Relaxed structures from a DFT study of Re on Sb's site in Sb2Te3 (R-3m)

They can include metastable forms and reference structures, such as a clean host or a free molecule. Learned potentials proposed many of the starting structures, and made any amorphous part.

A periodic cell (ReSb37Te57, charge -1, atomic moments summing to 0.9 μB), relaxed in r2SCAN+rVV10:
95
Lattice="-4.2864 9.8991 -10.3073 -15.0026 3.7122 0 -4.2864 12.3739 10.3073" pbc="T T T"
Te -4.294 9.897 -10.298
Sb -17.157 12.365 -8.324
Sb -12.868 12.364 -8.345
Sb -8.592 12.354 -8.344
Te -4.299 7.411 -6.651
Te -15.002 11.142 -6.652
Te -10.715 11.125 -6.66
Te -6.446 11.128 -6.656
Te -8.579 14.838 -6.65
Te -17.155 14.845 -6.646
Te -12.856 14.85 -6.644
Te -12.872 17.291 -3.671
Te -10.71 6.182 -3.635
Te -6.415 6.222 -3.595
Te -17.144 9.906 -3.636
Te -12.846 9.896 -3.625
Te -8.535 9.886 -3.603
Te -4.305 9.898 -3.618
Te -15.022 13.588 -3.612
Te -10.67 13.578 -3.61
Te -6.423 13.61 -3.62
Te -17.189 17.309 -3.618
Te -8.577 17.322 -3.637
Sb -12.857 4.949 -1.969
Sb -4.255 4.978 -1.957
Sb -14.976 8.66 -1.957
Sb -8.565 12.39 -1.983
Sb -15.009 16.064 -1.964
Sb -17.143 19.803 -1.957
Sb -12.891 19.795 -1.96
Sb -8.589 19.803 -1.976
Sb -8.558 4.961 -1.936
Sb -10.691 8.657 -1.933
Sb -6.401 8.685 -1.89
Sb -17.145 12.372 -1.937
Sb -12.843 12.352 -1.898
Sb -19.291 16.084 -1.928
Sb -10.705 16.081 -1.906
Sb -6.42 16.107 -1.939
Te -10.722 3.709 0.015
Te -6.433 3.699 -0.003
Te -2.14 3.696 -0.002
Te -12.858 7.415 0.007
Te -8.575 7.416 0.018
Te -15.002 11.124 0.006
Te -10.72 11.133 0.01
Te -12.865 14.842 -0.003
Te -8.587 14.84 0.01
Te -19.294 18.564 0.011
Te -15.01 18.569 -0.013
Te -10.723 18.551 0.014
Te -21.445 22.275 0.015
Te -17.158 22.27 0.006
Te -12.867 22.254 0.004
Te -4.292 7.645 0.21
Te -6.234 11.016 0.224
Te -17.337 14.738 0.162
Re -4.277 9.888 1.796
Sb -15.023 6.175 1.978
Sb -10.72 6.18 1.977
Sb -6.438 6.177 2.005
Sb -17.175 9.889 1.966
Sb -12.87 9.884 1.985
Sb -8.573 9.888 2.001
Sb -15.034 13.587 1.994
Sb -10.745 13.6 1.975
Sb -6.435 13.586 1.99
Sb -17.182 17.31 1.991
Sb -12.898 17.306 1.967
Sb -8.596 17.302 1.977
Sb -19.322 21.016 1.976
Sb -15.035 21.009 1.965
Sb -10.739 21.016 1.97
Te -6.15 8.812 3.402
Te -17.405 12.498 3.396
Te -19.302 15.765 3.387
Te -12.879 19.78 3.647
Te -10.706 8.647 3.666
Te -15.014 8.678 3.654
Te -12.889 12.355 3.672
Te -8.581 12.37 3.659
Te -15.034 16.069 3.657
Te -10.741 16.085 3.655
Te -6.422 16.069 3.67
Te -17.176 19.783 3.667
Te -15.029 11.148 6.674
Te -10.721 11.139 6.663
Te -6.438 11.146 6.665
Te -17.163 14.844 6.654
Te -12.87 14.853 6.673
Te -8.58 14.922 6.713
Te -19.292 18.543 6.67
Sb -15.011 13.62 8.34
Sb -10.726 13.646 8.381
Sb -6.413 13.619 8.383

A periodic cell (ReSb37Te57, charge +1, atomic moments summing to 2.4 μB), relaxed in r2SCAN+rVV10:
95
Lattice="-4.2864 9.8991 -10.3073 -15.0026 3.7122 0 -4.2864 12.3739 10.3073" pbc="T T T"
Te -19.285 13.612 -10.299
Sb -17.153 12.359 -8.33
Sb -12.871 12.357 -8.343
Sb -8.579 12.356 -8.336
Te -4.279 7.415 -6.653
Te -14.992 11.127 -6.662
Te -10.71 11.123 -6.655
Te -6.423 11.132 -6.653
Te -17.142 14.848 -6.658
Te -12.846 14.842 -6.666
Te -8.566 14.837 -6.657
Te -12.846 17.318 -3.696
Te -10.707 6.187 -3.641
Te -6.419 6.205 -3.626
Te -17.136 9.908 -3.644
Te -12.843 9.899 -3.626
Te -8.553 9.89 -3.633
Te -4.299 9.9 -3.645
Te -15.004 13.596 -3.629
Te -10.692 13.603 -3.621
Te -6.415 13.612 -3.639
Te -17.164 17.308 -3.63
Te -8.556 17.321 -3.639
Sb -4.268 4.925 -1.99
Sb -12.841 4.957 -1.97
Sb -14.974 8.668 -1.953
Sb -6.419 8.668 -1.954
Sb -17.136 12.367 -1.981
Sb -8.595 12.403 -2.007
Sb -19.296 16.094 -1.965
Sb -14.978 16.099 -1.986
Sb -12.84 19.827 -1.966
Sb -8.546 19.805 -1.964
Sb -8.561 4.953 -1.944
Sb -10.694 8.656 -1.941
Sb -12.857 12.351 -1.907
Sb -10.681 16.121 -1.929
Sb -6.403 16.104 -1.94
Sb -17.146 19.81 -1.939
Te -10.71 3.711 0.008
Te -6.418 3.714 0.003
Te -2.14 3.71 0.005
Te -12.852 7.42 0.002
Te -8.566 7.421 0.011
Te -15.003 11.133 -0.006
Te -10.705 11.139 0.007
Te -12.849 14.843 0.014
Te -8.575 14.836 0.01
Te -19.288 18.556 0.002
Te -15.001 18.565 0.005
Te -10.714 18.559 0.012
Te -21.432 22.268 0.012
Te -17.146 22.271 0.003
Te -12.861 22.264 0.01
Te -17.317 14.748 0.138
Te -4.296 7.647 0.163
Te -6.239 11.009 0.177
Re -4.282 9.893 1.747
Sb -15.017 6.175 1.968
Sb -10.73 6.176 1.962
Sb -6.435 6.16 1.964
Sb -17.183 9.881 1.95
Sb -12.885 9.895 1.965
Sb -8.592 9.888 1.966
Sb -15.008 13.619 1.96
Sb -10.734 13.604 1.986
Sb -6.447 13.585 1.967
Sb -17.141 17.32 1.96
Sb -12.864 17.316 1.974
Sb -8.586 17.306 1.973
Sb -19.305 21.009 1.974
Sb -15.006 21.02 1.98
Sb -10.722 21.025 1.978
Te -6.19 8.788 3.407
Te -17.39 12.507 3.378
Te -19.289 15.794 3.379
Te -15.026 8.684 3.636
Te -10.717 8.666 3.638
Te -15.004 16.079 3.647
Te -12.891 12.368 3.66
Te -8.574 12.37 3.655
Te -10.722 16.091 3.664
Te -6.42 16.063 3.652
Te -17.156 19.77 3.662
Te -12.855 19.792 3.66
Te -15.009 11.141 6.68
Te -10.718 11.143 6.665
Te -6.416 11.156 6.663
Te -17.156 14.844 6.658
Te -12.863 14.852 6.67
Te -8.573 14.891 6.692
Te -19.286 18.553 6.667
Sb -14.997 13.625 8.346
Sb -10.732 13.608 8.37
Sb -6.384 13.615 8.368

A periodic cell (ReSb37Te57, atomic moments summing to 1.7 μB), relaxed in r2SCAN+rVV10 with forces of up to 0.11 eV/Å left:
95
Lattice="-4.2864 9.8991 -10.3073 -15.0026 3.7122 0 -4.2864 12.3739 10.3073" pbc="T T T"
Te -4.292 9.896 -10.298
Sb -17.143 12.372 -8.306
Sb -12.862 12.377 -8.324
Sb -8.58 12.365 -8.324
Te -4.293 7.419 -6.623
Te -14.999 11.138 -6.617
Te -10.719 11.127 -6.624
Te -6.436 11.135 -6.623
Te -17.155 14.85 -6.613
Te -12.85 14.858 -6.614
Te -8.566 14.852 -6.625
Te -10.716 6.18 -3.665
Te -6.433 6.203 -3.654
Te -17.145 9.912 -3.664
Te -12.853 9.888 -3.66
Te -8.554 9.883 -3.655
Te -4.293 9.895 -3.666
Te -15.005 13.588 -3.661
Te -6.421 13.597 -3.662
Te -17.171 17.316 -3.666
Te -12.875 17.304 -3.665
Te -8.587 17.316 -3.673
Te -10.693 13.589 -3.649
Sb -12.867 4.939 -1.98
Sb -4.291 4.924 -2.014
Sb -14.993 8.642 -1.965
Sb -10.718 8.65 -1.954
Sb -17.143 12.374 -1.968
Sb -8.594 12.376 -2.015
Sb -19.295 16.078 -1.96
Sb -14.97 16.095 -2.03
Sb -6.44 16.103 -1.962
Sb -17.167 19.805 -1.968
Sb -12.873 19.812 -1.963
Sb -8.592 19.793 -1.992
Sb -8.583 4.947 -1.945
Sb -6.424 8.661 -1.938
Sb -12.858 12.337 -1.91
Sb -10.695 16.074 -1.903
Te -10.717 3.712 0.016
Te -6.427 3.714 0.007
Te -2.15 3.694 -0.007
Te -12.859 7.419 0.008
Te -8.572 7.423 0.02
Te -14.999 11.121 0
Te -10.716 11.136 0.009
Te -12.872 14.844 0
Te -8.585 14.838 0.005
Te -19.303 18.562 0.002
Te -15.019 18.554 -0.007
Te -10.722 18.554 0.009
Te -21.442 22.272 0.008
Te -17.161 22.277 -0.001
Te -12.872 22.264 0.013
Te -4.29 7.639 0.187
Te -6.244 11.023 0.199
Te -17.338 14.732 0.169
Re -4.273 9.895 1.768
Sb -15.012 6.188 1.98
Sb -10.713 6.189 2.003
Sb -6.418 6.2 1.982
Sb -17.158 9.901 1.992
Sb -12.859 9.898 1.997
Sb -8.564 9.895 1.999
Sb -15.03 13.599 1.986
Sb -10.735 13.608 1.986
Sb -6.428 13.592 1.991
Sb -17.169 17.299 1.968
Sb -12.878 17.317 1.972
Sb -8.582 17.311 1.98
Sb -19.312 21.018 1.993
Sb -15.024 21.019 1.978
Sb -10.724 21.034 1.99
Te -6.171 8.814 3.416
Te -17.413 12.507 3.432
Te -19.304 15.778 3.421
Te -15.01 8.683 3.691
Te -10.702 8.657 3.704
Te -12.895 12.367 3.695
Te -8.578 12.375 3.686
Te -15.026 16.073 3.671
Te -10.73 16.09 3.679
Te -6.42 16.071 3.696
Te -17.175 19.765 3.684
Te -12.875 19.792 3.675
Te -10.726 11.142 6.642
Te -6.439 11.124 6.626
Te -15.035 11.152 6.63
Te -17.169 14.844 6.614
Te -12.866 14.856 6.644
Te -19.296 18.53 6.635
Te -8.581 14.877 6.656
Sb -15.028 13.617 8.326
Sb -10.754 13.613 8.375
Sb -6.42 13.61 8.372

A periodic cell (ReSb37Te57, charge -1, atomic moments summing to 0.9 μB), relaxed in r2SCAN+rVV10:
95
Lattice="-4.2864 9.8991 -10.3073 -15.0026 3.7122 0 -4.2864 12.3739 10.3073" pbc="T T T"
Te -4.291 9.896 -10.299
Sb -17.14 12.369 -8.308
Sb -12.857 12.38 -8.328
Sb -8.582 12.368 -8.325
Te -4.296 7.417 -6.622
Te -15.004 11.139 -6.615
Te -10.718 11.126 -6.628
Te -6.441 11.132 -6.623
Te -17.158 14.845 -6.608
Te -12.86 14.86 -6.592
Te -8.569 14.858 -6.614
Te -10.707 6.182 -3.658
Te -17.148 9.903 -3.655
Te -12.854 9.885 -3.66
Te -6.424 13.599 -3.651
Te -12.879 17.295 -3.655
Te -8.589 17.32 -3.681
Te -6.422 6.214 -3.633
Te -8.548 9.886 -3.64
Te -4.292 9.902 -3.636
Te -15.008 13.595 -3.645
Te -10.685 13.586 -3.643
Te -17.177 17.305 -3.649
Sb -12.867 4.937 -1.98
Sb -4.269 4.944 -1.992
Sb -14.995 8.643 -1.971
Sb -8.577 12.379 -2.005
Sb -14.982 16.069 -2.009
Sb -6.442 16.098 -1.964
Sb -17.155 19.802 -1.977
Sb -12.91 19.796 -1.959
Sb -8.604 19.787 -2.003
Sb -8.572 4.952 -1.939
Sb -10.71 8.646 -1.942
Sb -6.413 8.672 -1.915
Sb -12.844 12.333 -1.906
Sb -17.142 12.386 -1.918
Sb -19.286 16.074 -1.92
Sb -10.711 16.069 -1.901
Te -10.717 3.71 0.019
Te -6.432 3.698 -0.003
Te -2.146 3.695 0
Te -12.857 7.415 0.013
Te -8.576 7.416 0.023
Te -14.998 11.121 0.006
Te -10.721 11.136 0.01
Te -12.86 14.845 -0.01
Te -8.581 14.837 0.012
Te -19.298 18.568 0.006
Te -15.006 18.568 -0.024
Te -10.72 18.557 0.008
Te -21.44 22.273 0.01
Te -17.161 22.276 0.005
Te -12.87 22.266 0.012
Te -4.297 7.647 0.205
Te -6.256 11.016 0.211
Te -17.351 14.723 0.191
Re -4.301 9.901 1.821
Sb -15.009 6.183 1.986
Sb -10.708 6.189 2.008
Sb -6.43 6.193 2.023
Sb -17.161 9.903 1.988
Sb -12.854 9.895 2.002
Sb -8.563 9.886 2.022
Sb -15.021 13.598 1.991
Sb -10.732 13.603 1.985
Sb -6.421 13.588 1.996
Sb -17.167 17.312 1.992
Sb -12.881 17.315 1.971
Sb -8.585 17.316 1.976
Sb -19.313 21.024 1.989
Sb -15.029 21.014 1.971
Sb -10.725 21.032 1.986
Te -6.154 8.816 3.42
Te -17.411 12.522 3.412
Te -19.289 15.775 3.421
Te -10.703 8.647 3.721
Te -15.014 8.679 3.689
Te -12.89 12.359 3.702
Te -8.578 12.369 3.693
Te -15.026 16.073 3.677
Te -10.733 16.088 3.677
Te -6.425 16.068 3.694
Te -17.179 19.775 3.696
Te -12.877 19.788 3.672
Te -15.036 11.148 6.627
Te -10.727 11.137 6.635
Te -6.432 11.127 6.623
Te -17.161 14.847 6.613
Te -12.865 14.854 6.641
Te -19.288 18.528 6.633
Te -8.578 14.885 6.67
Sb -15.025 13.614 8.318
Sb -10.742 13.646 8.383
Sb -6.42 13.593 8.365

A periodic cell (ReSb37Te57, charge +1, atomic moments summing to 2.4 μB), relaxed in r2SCAN+rVV10:
95
Lattice="-4.2864 9.8991 -10.3073 -15.0026 3.7122 0 -4.2864 12.3739 10.3073" pbc="T T T"
Te -19.286 13.612 -10.299
Sb -17.139 12.368 -8.303
Sb -12.86 12.372 -8.316
Sb -8.576 12.363 -8.313
Te -4.282 7.419 -6.615
Te -14.997 11.129 -6.614
Te -10.716 11.122 -6.615
Te -6.427 11.133 -6.614
Te -8.567 14.847 -6.615
Te -17.146 14.851 -6.61
Te -12.845 14.864 -6.61
Te -10.706 6.182 -3.675
Te -6.425 6.2 -3.667
Te -17.134 9.91 -3.679
Te -12.847 9.894 -3.67
Te -8.554 9.887 -3.672
Te -4.284 9.897 -3.688
Te -14.994 13.597 -3.675
Te -10.687 13.598 -3.666
Te -6.408 13.606 -3.675
Te -17.152 17.311 -3.679
Te -12.861 17.314 -3.663
Te -8.575 17.328 -3.681
Sb -12.851 4.946 -1.99
Sb -8.575 4.945 -1.959
Sb -4.279 4.913 -2.019
Sb -14.984 8.655 -1.977
Sb -10.711 8.652 -1.963
Sb -6.426 8.66 -1.978
Sb -17.143 12.377 -1.992
Sb -8.597 12.392 -2.024
Sb -19.289 16.083 -1.982
Sb -14.964 16.105 -2.027
Sb -6.419 16.103 -1.966
Sb -17.153 19.805 -1.97
Sb -12.855 19.827 -1.972
Sb -8.561 19.799 -1.986
Sb -12.863 12.35 -1.929
Sb -10.684 16.102 -1.938
Te -10.709 3.711 0.012
Te -6.418 3.713 0.008
Te -2.143 3.709 0.004
Te -12.852 7.421 0.004
Te -8.569 7.422 0.012
Te -14.997 11.13 -0.007
Te -10.705 11.138 0.008
Te -12.861 14.848 0.006
Te -8.574 14.836 0.012
Te -19.288 18.559 -0.005
Te -15.004 18.552 -0.005
Te -10.716 18.555 0.011
Te -21.432 22.271 0.009
Te -17.147 22.273 0.002
Te -12.863 22.267 0.017
Te -4.283 7.639 0.165
Te -6.243 11.026 0.171
Te -17.336 14.735 0.165
Re -4.29 9.892 1.766
Sb -15.007 6.185 1.988
Sb -10.719 6.185 1.993
Sb -6.421 6.178 1.981
Sb -17.165 9.887 1.983
Sb -12.864 9.902 1.991
Sb -8.575 9.898 1.989
Sb -15.006 13.625 1.978
Sb -10.729 13.612 1.997
Sb -6.439 13.591 1.984
Sb -17.134 17.314 1.97
Sb -12.855 17.322 1.991
Sb -8.576 17.314 1.988
Sb -19.298 21.013 1.997
Sb -15.003 21.021 1.991
Sb -10.713 21.035 1.999
Te -6.186 8.8 3.41
Te -17.388 12.51 3.409
Te -19.287 15.803 3.405
Te -15.015 8.683 3.688
Te -10.701 8.663 3.698
Te -12.895 12.377 3.693
Te -8.578 12.375 3.693
Te -15.011 16.082 3.685
Te -10.721 16.089 3.696
Te -6.42 16.059 3.692
Te -17.16 19.764 3.691
Te -12.86 19.797 3.691
Te -15.017 11.145 6.623
Te -10.713 11.145 6.625
Te -6.424 11.132 6.62
Te -17.153 14.842 6.614
Te -12.854 14.849 6.634
Te -8.566 14.873 6.645
Te -19.285 18.537 6.626
Sb -15.006 13.616 8.322
Sb -10.736 13.605 8.356
Sb -6.398 13.599 8.351

A periodic cell (ReSb19Te30, charge -2), relaxed in r2SCAN+rVV10 with forces of up to 0.13 eV/Å left:
50
Lattice="10.7161 -3.7122 0 -4.2864 2.4748 -10.3073 0 14.8487 0" pbc="T T T"
Te -2.194 6.154 -10.259
Te 2.113 6.151 -10.266
Te 6.42 6.199 -10.234
Te -0.006 9.938 -10.241
Te -2.117 13.654 -10.248
Te 0.09 2.246 -10.11
Te 3.891 2.18 -10.054
Re 1.918 0.853 -8.503
Sb -0.042 4.839 -8.395
Sb 6.27 1.196 -8.315
Sb 4.229 4.79 -8.337
Sb -2.272 16.194 -8.286
Sb 6.55 8.554 -8.202
Sb -2.128 8.672 -8.183
Sb 2.138 8.65 -8.241
Sb 4.366 12.226 -8.221
Sb 0.526 13.299 -8.22
Te 2.092 3.232 -7.02
Te 3.915 0.019 -6.906
Te 6.335 3.635 -6.619
Te -2.278 3.784 -6.591
Te 4.215 7.319 -6.615
Te 0.004 7.384 -6.575
Te -2.151 11.099 -6.557
Te 2.165 11.208 -6.591
Te 6.416 11.127 -6.491
Te -0.031 15.419 -6.525
Te 6.403 -1.237 -3.772
Te 4.279 9.773 -3.691
Te 8.617 9.804 -3.718
Te 2.121 13.603 -3.704
Te 8.537 2.411 -3.611
Te 4.301 2.475 -3.609
Te 0.136 2.619 -3.645
Te 6.381 6.101 -3.621
Te 0.024 9.843 -3.638
Te 2.105 6.185 -3.521
Sb 8.618 -2.512 -2.1
Sb 4.316 12.28 -2.096
Sb 2.146 1.201 -1.998
Sb 6.355 1.198 -1.95
Sb 6.431 8.522 -1.987
Sb 8.54 4.942 -1.908
Sb 0.015 4.986 -1.897
Sb 0.031 12.324 -1.915
Sb 2.12 8.69 -1.835
Sb 4.236 4.989 -1.718
Te 6.607 11.246 -0.206
Te 10.674 11.15 -0.067
Te 8.565 7.366 -0.021

A periodic cell (ReSb19Te30, charge +3, net moment 1 μB), relaxed in HSE06:
50
Lattice="10.7161 -3.7122 0 -4.2864 2.4748 -10.3073 0 14.8487 0" pbc="T T T"
Te -2.176 6.21 -10.27
Te 2.127 6.165 -10.264
Te 6.431 6.19 -10.257
Te -0.017 9.877 -10.293
Te 4.283 9.895 -10.3
Te 2.158 13.829 -10.15
Te 0.197 2.357 -10.136
Te 4.088 2.376 -10.103
Re 2.131 1.23 -8.585
Sb 0.045 12.344 -8.352
Sb 4.275 12.345 -8.369
Sb -2.154 16.118 -8.394
Sb 6.387 1.256 -8.32
Sb 4.276 4.942 -8.279
Sb -0.058 4.952 -8.31
Sb 2.162 8.625 -8.328
Sb -2.133 8.682 -8.272
Sb 6.457 8.672 -8.311
Te 0.217 14.983 -6.969
Te 3.998 0.12 -6.942
Te 2.073 3.4 -6.932
Te 2.15 11.152 -6.674
Te 6.438 11.2 -6.665
Te -2.187 3.694 -6.647
Te 6.397 3.709 -6.637
Te 0.014 7.395 -6.624
Te 4.298 7.462 -6.628
Te -2.129 11.208 -6.615
Te 6.437 -1.211 -3.72
Te 4.307 9.892 -3.68
Te 8.614 9.899 -3.702
Te 2.174 13.597 -3.66
Te 0.053 2.492 -3.607
Te 4.295 2.49 -3.617
Te 8.569 2.471 -3.631
Te 2.15 6.17 -3.573
Te 6.449 6.19 -3.634
Te -0.007 9.866 -3.623
Sb 6.446 8.622 -2.075
Sb 8.578 -2.49 -2.043
Sb 2.11 1.237 -1.995
Sb 6.427 1.241 -2.033
Sb 0.031 12.357 -1.954
Sb 4.31 12.365 -2.029
Sb 0.036 5.034 -1.939
Sb 4.292 4.962 -1.854
Sb 8.578 4.964 -1.914
Sb 2.14 8.685 -1.924
Te 10.69 -3.697 -0.026
Te 2.151 11.159 -0.011

A periodic cell (ReSb19Te30, charge +2), relaxed in HSE06:
50
Lattice="10.7161 -3.7122 0 -4.2864 2.4748 -10.3073 0 14.8487 0" pbc="T T T"
Te -2.177 6.211 -10.273
Te 2.127 6.183 -10.276
Te 6.434 6.195 -10.285
Te 0.196 2.354 -10.123
Te 4.051 2.385 -10.106
Te 2.128 13.868 -10.14
Re 2.115 1.241 -8.563
Sb 6.388 1.259 -8.358
Sb 4.259 12.344 -8.413
Sb 0.022 12.36 -8.365
Sb -2.176 16.12 -8.436
Sb 4.274 4.937 -8.257
Sb -0.056 4.956 -8.292
Sb 2.161 8.645 -8.31
Sb -2.13 8.698 -8.278
Sb 6.447 8.668 -8.331
Te 3.973 0.13 -7.004
Te 2.086 3.399 -6.956
Te 0.224 14.992 -7.013
Te -2.22 3.702 -6.674
Te 2.139 11.178 -6.685
Te 6.413 11.215 -6.707
Te 6.394 3.704 -6.648
Te 0.005 7.411 -6.61
Te 4.286 7.479 -6.609
Te -2.145 11.229 -6.61
Te 6.427 -1.181 -3.704
Te -0.012 9.863 -3.656
Te 4.304 9.895 -3.69
Te 8.612 9.892 -3.732
Te 2.169 13.61 -3.694
Te 0.054 2.502 -3.608
Te 4.27 2.488 -3.614
Te 8.556 2.457 -3.612
Te 2.125 6.143 -3.576
Te 6.436 6.19 -3.629
Sb 6.445 8.644 -2.088
Sb 8.561 -2.469 -2.037
Sb 2.12 1.237 -2.023
Sb 6.417 1.26 -1.999
Sb 0.014 12.352 -2.007
Sb 4.303 12.363 -2.037
Sb 0.031 5.014 -1.916
Sb 8.572 4.967 -1.92
Sb 2.119 8.655 -1.942
Sb 4.298 4.989 -1.823
Te 4.271 7.404 -0.01
Te 8.564 7.421 -0.007
Te 2.132 11.149 -0.024
Te 10.671 11.148 -0.023

A periodic cell (ReSb19Te30, charge +2, net moment 2 μB), relaxed in HSE06:
50
Lattice="10.7161 -3.7122 0 -4.2864 2.4748 -10.3073 0 14.8487 0" pbc="T T T"
Te -2.175 6.206 -10.275
Te 2.125 6.179 -10.296
Te 6.415 6.199 -10.278
Te -0.022 9.881 -10.297
Te 0.158 2.372 -10.153
Te 2.145 13.837 -10.154
Te 4.078 2.39 -10.14
Re 2.115 1.238 -8.583
Sb 4.28 12.345 -8.383
Sb -2.159 16.127 -8.399
Sb 6.362 1.235 -8.329
Sb -0.067 4.943 -8.309
Sb 4.277 4.926 -8.276
Sb 2.154 8.638 -8.312
Sb -2.128 8.673 -8.286
Sb 6.447 8.7 -8.318
Sb 0.033 12.356 -8.347
Te 0.208 14.959 -6.96
Te 4.007 0.109 -6.948
Te 2.082 3.423 -6.928
Te 2.124 11.165 -6.668
Te 6.401 11.201 -6.668
Te -2.197 3.713 -6.642
Te 6.399 3.72 -6.637
Te -0.01 7.407 -6.623
Te 4.279 7.454 -6.635
Te -2.136 11.213 -6.624
Te 6.429 -1.214 -3.738
Te 4.271 9.905 -3.688
Te 8.596 9.906 -3.723
Te 2.179 13.592 -3.695
Te 0.033 2.503 -3.619
Te 4.294 2.507 -3.643
Te 8.574 2.469 -3.636
Te 2.123 6.186 -3.579
Te 6.433 6.182 -3.65
Te -0.004 9.866 -3.643
Sb 6.432 8.628 -2.107
Sb 8.575 -2.473 -2.039
Sb 2.135 1.247 -2.044
Sb 6.419 1.262 -2.028
Sb 0.015 12.361 -1.992
Sb 4.303 12.382 -2.039
Sb 0.029 5.046 -1.93
Sb 8.573 4.967 -1.921
Sb 2.123 8.686 -1.922
Sb 4.285 4.967 -1.837
Te 10.697 -3.692 -0.027
Te 8.559 7.422 -0.009
Te 2.126 11.168 -0.019

A periodic cell (ReSb19Te30, charge +1, net moment 3 μB), relaxed in HSE06:
50
Lattice="10.7161 -3.7122 0 -4.2864 2.4748 -10.3073 0 14.8487 0" pbc="T T T"
Te -2.166 6.208 -10.278
Te 2.13 6.177 -10.298
Te 6.417 6.195 -10.282
Te -0.012 9.89 -10.301
Te 0.154 2.374 -10.176
Te 4.089 2.381 -10.154
Te 2.149 13.816 -10.185
Re 2.116 1.232 -8.615
Sb 0.036 12.359 -8.368
Sb 4.274 12.361 -8.377
Sb -2.142 16.114 -8.388
Sb 6.373 1.244 -8.332
Sb -0.041 4.939 -8.326
Sb 4.277 4.934 -8.316
Sb 2.153 8.643 -8.339
Sb -2.126 8.665 -8.296
Sb 6.448 8.692 -8.325
Te 0.218 14.98 -6.96
Te 3.994 0.138 -6.936
Te 2.093 3.399 -6.933
Te -2.194 3.714 -6.652
Te 6.403 3.722 -6.653
Te 4.272 7.438 -6.66
Te 2.129 11.16 -6.684
Te 6.409 11.191 -6.675
Te 0 7.413 -6.638
Te -2.13 11.211 -6.644
Te 6.425 -1.216 -3.717
Te 4.277 9.893 -3.667
Te 8.589 9.913 -3.684
Te 2.164 13.614 -3.663
Te 0.034 2.495 -3.596
Te 4.297 2.504 -3.62
Te 8.575 2.473 -3.623
Te 2.119 6.171 -3.579
Te 6.442 6.192 -3.631
Te -0.001 9.872 -3.629
Sb 6.419 8.63 -2.064
Sb 8.57 -2.478 -2.022
Sb 2.105 1.249 -1.994
Sb 6.416 1.258 -2.007
Sb 0.002 12.371 -1.971
Sb 4.283 12.385 -2.033
Sb 0.013 5.036 -1.934
Sb 4.265 4.954 -1.873
Sb 8.567 4.971 -1.909
Sb 2.12 8.702 -1.925
Te 10.696 -3.692 -0.033
Te 8.563 7.431 -0.009
Te 2.129 11.162 -0.022

A periodic cell (ReSb19Te30, net moment 2 μB), relaxed in HSE06:
50
Lattice="10.7161 -3.7122 0 -4.2864 2.4748 -10.3073 0 14.8487 0" pbc="T T T"
Te -2.157 6.211 -10.272
Te 2.143 6.178 -10.293
Te -4.276 9.911 -10.297
Te 0.164 2.368 -10.154
Te 2.145 13.816 -10.182
Te 4.096 2.378 -10.137
Re 2.123 1.225 -8.581
Sb 0.027 12.371 -8.358
Sb 4.274 12.37 -8.376
Sb -2.119 16.094 -8.385
Sb 6.374 1.244 -8.342
Sb -0.025 4.926 -8.304
Sb 4.286 4.938 -8.286
Sb 2.159 8.644 -8.328
Sb -2.121 8.665 -8.298
Sb 6.455 8.691 -8.322
Te 2.12 3.388 -6.968
Te 0.23 14.965 -6.963
Te 4.013 0.137 -6.932
Te -2.177 3.696 -6.651
Te 2.138 11.166 -6.679
Te 6.419 11.181 -6.673
Te 6.41 3.719 -6.645
Te 0.004 7.42 -6.625
Te 4.265 7.44 -6.634
Te -2.128 11.219 -6.626
Te 6.451 -1.214 -3.687
Te 4.296 9.886 -3.656
Te 8.605 9.891 -3.673
Te 2.171 13.619 -3.655
Te 0.048 2.491 -3.578
Te 4.309 2.476 -3.615
Te 8.582 2.463 -3.61
Te 2.116 6.142 -3.579
Te 6.441 6.194 -3.613
Te 0.011 9.864 -3.637
Sb 8.583 -2.475 -1.958
Sb 2.132 1.242 -1.995
Sb 6.43 1.251 -1.988
Sb 6.431 8.652 -2.047
Sb 0 12.364 -1.983
Sb 4.305 12.371 -2.016
Sb 0.019 5.009 -1.92
Sb 8.566 4.968 -1.907
Sb 2.112 8.666 -1.919
Sb 4.275 4.967 -1.85
Te -0.006 0.01 -0.027
Te 4.287 7.397 -0.01
Te 8.574 7.423 -0.004
Te 2.141 11.139 -0.018

A periodic cell (ReSb19Te30, charge -1, net moment 1 μB), relaxed in HSE06 with forces of up to 0.12 eV/Å left:
50
Lattice="10.7161 -3.7122 0 -4.2864 2.4748 -10.3073 0 14.8487 0" pbc="T T T"
Te -2.144 6.229 -10.288
Te 2.145 6.188 -10.299
Te -4.28 9.931 -10.306
Te 0.173 2.361 -10.144
Te 4.091 2.366 -10.13
Te 2.142 13.83 -10.149
Re 2.124 1.237 -8.55
Sb 0.013 12.372 -8.351
Sb 4.284 12.389 -8.372
Sb 6.371 1.238 -8.324
Sb -0.037 4.917 -8.309
Sb 4.278 4.937 -8.284
Sb -2.124 8.674 -8.308
Sb 2.154 8.658 -8.342
Sb 6.457 8.714 -8.335
Sb -2.12 16.094 -8.344
Te 4.006 0.151 -6.972
Te 2.116 3.403 -6.975
Te 0.228 14.982 -7.011
Te 2.141 11.183 -6.686
Te -2.172 3.698 -6.62
Te 6.407 3.724 -6.644
Te -0.002 7.426 -6.638
Te 4.25 7.44 -6.649
Te -2.135 11.22 -6.625
Te 6.42 11.182 -6.648
Te 6.466 -1.208 -3.671
Te 4.293 9.902 -3.656
Te 8.593 9.892 -3.669
Te 0.048 2.497 -3.556
Te 4.317 2.481 -3.616
Te 8.586 2.47 -3.608
Te 2.089 6.148 -3.568
Te 6.438 6.214 -3.614
Te 0.012 9.885 -3.639
Te 2.184 13.646 -3.647
Sb 6.413 8.672 -2.06
Sb 6.437 1.244 -1.953
Sb 2.155 1.261 -1.984
Sb -0.011 12.385 -1.995
Sb 4.322 12.409 -2.013
Sb 8.613 -2.472 -1.898
Sb -0.016 5.018 -1.916
Sb 8.544 4.984 -1.906
Sb 2.095 8.683 -1.912
Sb 4.242 4.962 -1.839
Te -0.005 0.026 -0.044
Te 4.283 7.401 -0.015
Te 8.579 7.429 -0.011
Te 2.135 11.153 -0.01
